RbSrRhF6 in F-43m | MN15-L | calculated minimum vertical band gap: 3.003 eV
SeO2 in P4_2/mbc, no. 135, -1.2% strain applied along the [100] axis | r²SCAN+D3(BJ) | mean atomic volume: 14.5 A^3/atom; vs measured: unstrained SeO2 (P42/mbc): volume = 14.75 Å³/atom (286 K, diffraction)